intermetallic FePt₃Ni₃ [No. 160], (112̄0) face, film thickness 5.3 Å; DFT-PBEsol; calculated band gap: 0.00 eV
AlGa₃P₃As [No. 25], neutral point defect V_{Ga} (site 2 of 3), 32 atoms per supercell; DFT-r2SCAN; average outward relaxation of the first-neighbor shell around the defect: -0.029 Å; max. displacement of host atoms: 0.085 Å
titanium cobalt germanide (TiCoGe) [No. 157], point defect Mg_{Co}, substituted fraction x = 1/9; DFT-HSE06 (remark: doubtful: it relaxed to a cell whose proportions differ from the given one's by over 8%); DOS near E_F (about ±0.4 eV): 0.322 states/eV per atom; spin polarisation near the Fermi level: 59.48 %; net spin magnetization integrated over the cell: 14.05 μB; largest on-site spin moment: 1.750 μB
intermetallic ScPtNiGa [No. 186], (101̄0) face, film thickness 14.4 Å; DFT-PBEsol; calculated band gap: 0.00 eV
intermetallic BaMg₂Au [No. 160], (112̄0) face, film thickness 4.8 Å; DFT-HSE06; WF: 2.54 eV
NbRh [P4/mmm], (101) surface, 4.6 Å film; DFT (LDA) (remark: doubtful: it includes the strain energy of another functional's geometry); surface energy σ: 2.47 J m-2
intermetallic Ba₂SnBi₂ [No. 36]; DFT-PBEsol; volume: 38.6 Å^3/atom
niobium monosulfide (NbS) [No. 164], point defect Pb_{Nb}, substituted fraction x = 1/18; r²SCAN+SOC; DOS near E_F (about ±0.4 eV): 0.558 states/eV per atom
yttrium scandium aluminum nitride (YSc₂AlN₄) [No. 166]; MGGAC; calculated largest energy gap near the Fermi level: 0.790 eV; calculated energy separation between the highest filled and lowest empty states: 0.790 eV
zirconium rhodium antimonide (ZrRh₈Sb₂) [No. 71], (001) face, film thickness 6.1 Å; r²SCAN+SOC (remark: doubtful: it includes the strain energy of another functional's geometry); surface energy σ: 1.77 J m-2
BaAg2BiP [P4/nmm], Mg substituting for Ag (4-fold site), 1 in 16; r²SCAN+SOC; DOS near E_F (about ±0.4 eV): 0.218 states/eV per atom
zircon-type LuVO4 [I41/amd], Yb substituting for Lu, 1 in 6; r²SCAN+rVV10; net spin magnetization integrated over the cell: 1 μB; largest on-site spin moment: 0.937 μB
YbCu4Al8 [Immm], neutral Yb-on-Cu antisite, 26-atom cell, from the pure elements; DFT-HSE06 (remark: doubtful: it includes the strain energy of another functional's geometry); formation enthalpy: 3.99 eV
intermetallic Al₂Mo₅ [No. 166]; DFT-r2SCAN; DOS near E_F (about ±0.4 eV): 0.765 states/eV per atom
intermetallic TaIr [No. 141]; DFT-PBEsol; DOS near E_F (about ±0.2 eV): 0.578 states/eV per atom; average electron speed at the Fermi level: 4.777 10⁵ m/s; Voigt–Reuss–Hill shear modulus: 100.0 GPa; isotropic Young's modulus in the Voigt–Reuss–Hill (VRH) scheme: 269.8 GPa; elastic stiffness constant C11: 402.6 GPa; elastic stiffness constant C12: 298.9 GPa
intermetallic IrAl₃ [No. 63], (010) face, film thickness 9.5 Å; r²SCAN+rVV10 (remark: doubtful: it includes the strain energy of another functional's geometry); surface energy σ: 1.74 J m-2
barium ruthenium oxide (BaRu₂O₈) [No. 12]; PBEsol+DMFT; maximum long-time d-shell magnetic moment in the paramagnetic phase: 0.498 μB; largest instantaneous d-electron local moment: 1.720 μB; quasiparticle mass renormalisation: 1.399
intermetallic TiFe₂Al [No. 123], neutral point defect V_{Ti}, supercell size: 32 atoms, reference: pure elements; DFT-r2SCAN (remark: doubtful); formation enthalpy: 2.71 eV
intermetallic ScZrIrAg [No. 216], (110) face, film thickness 9.3 Å; DFT-r2SCAN; surface energy σ: 1.36 J m-2
Al3B2P4As [Cm], (010) surface, 7.1 Å film; DFT (LDA) (remark: doubtful: it includes the strain energy of another functional's geometry); surface energy σ: 1.04 J m-2
calcium zinc silicide (Ca₃Zn₂Si₄) [No. 12], (110) face, film thickness 7.7 Å; DFT-PBEsol; surface energy σ: 1.07 J m-2
ZnSiO3 [R3c]; DFT-PBEsol; volume: 8.4 Å^3/atom; vs experiment: ZnSiO3 (C2/c): volume = 11.05 Å³/atom (diffraction)
zinc cyanamide (ZnCN₂) [No. 122], (110) face, film thickness 6.2 Å; DFT-PBEsol; surface energy σ: 0.34 J m-2
Ni8Ge [I4/mmm], neutral H interstitial, 27-atom cell; DFT-r2SCAN; DOS near E_F (about ±0.4 eV): 0.990 states/eV per atom; net spin magnetization integrated over the cell: 11.29 μB; largest on-site spin moment: 0.597 μB